First-principles data

| crystal | space group | case | functional | remark | result | measured |
|---|---|---|---|---|---|---|
| Ag5LaBa2S6 | #12 | - | HSE06@PBE | - | calculated band gap 2.36 eV | - |
| C (carbon) | #227 | - | GGA-PBEsol | - | calculated band gap 3.99 eV | band gap 5.3 eV (diamond, 298 K) |
| CsHSO4 (cesium bisulfate) | #14 | -2.4% uniaxial strain along [100], other dimensions held | SevenNet-0 (machine-learned potential) | - | strain energy per atom 0.784 meV per atom; σ (uniaxial, tension positive) -0.641 GPa | - |
| ordered In0.5Al0.5N | #115 | - | DFT-LDA | - | calculated minimum direct band gap 1.158 eV | In0.5Al0.5N (alloy, wurtzite, P63mc): optical gap 2.56 eV (film, sputtered on sapphire, degenerate n-type 10^20-10^21 cm-3, Burstein-Moss shifted) |
| Ni3LiNa2O6 | #2 | -4.5% biaxial strain in the (010) plane | GGA-PBE | - | DOS near E_F (about ±0.4 eV) 0.331 states/eV per atom; spin polarization P close to the Fermi level 94.45 %; largest local spin magnetic moment μ_spin 0.846 μB | - |
| anatase (titania) | - | -1.2% uniaxial strain along [001] | GFN1-xTB (tight binding) | - | average volume per atom 10.1 A^3/atom | unstrained TiO2 (I41/amd): volume 11.36 Å³/atom (diffraction) |
| ordered Zr0.5Hf0.5Pb | #51 | - | PET-OMat-S (machine-learned potential) | - | incompressibility 83 GPa | - |
| KLaSn2Se6 | P4/mmm | - | GGA-PBEsol | - | formation enthalpy -0.78 eV atom⁻¹ | - |
| zircon-type lutetium orthophosphate | #141 | - | PBE0+D3(BJ)-ATM | - | calculated band gap 8.46 eV | band gap 8.3 eV |
| BiFeO3 | #161 | - | PW91 | not the ground state | calculated band gap 0.00 eV | - |
| Ta3Ge4Si2 | C222 | -2% uniaxial strain along [001] | GGA-PBEsol | - | DOS near E_F (about ±0.2 eV) 0.360 states/eV per atom; strain energy per atom 8.562 meV per atom; σ (uniaxial, tension positive) -9.056 GPa | - |
| SnCoAg2 | #225 | - | GGA-PBEsol | - | largest local spin magnetic moment μ_spin 1.574 μB | - |
| Nb3Ta3C4N2 | #6 | +3% uniaxial strain along [001] | GGA-PBE | - | DOS near E_F (about ±0.4 eV) 0.465 states/eV per atom; strain energy per atom 8.633 meV per atom; σ (uniaxial, tension positive) 7.777 GPa | - |
| Na3CrP2O8 | C2/c | - | r²SCAN | - | largest local spin magnetic moment μ_spin 2.870 μB | - |
| Hf2Au | I4/mmm | -0.75% uniaxial strain along [100] | GGA-PBEsol | - | lattice parameter c 11.61 Å; ρ 15.44 g/cm^3; nearest-neighbor distance averaged over all atoms 2.945 Å; shortest Au–neighbor distance in the first coordination shell 2.945 Å; longest center-to-vertex distance in the Au coordination polyhedron 3.217 Å; mean transverse strain ε_trans 0.257 % | unstrained Hf2Au (I4/mmm): a = 3.231, c = 11.606 Å (X-ray powder diffraction) |
| Sc2In3AlN6 | Pm | +2% uniaxial strain along [100] | r²SCAN | - | longest center-to-vertex distance in the N coordination polyhedron 2.406 Å; mean transverse strain ε_trans -0.472 % | - |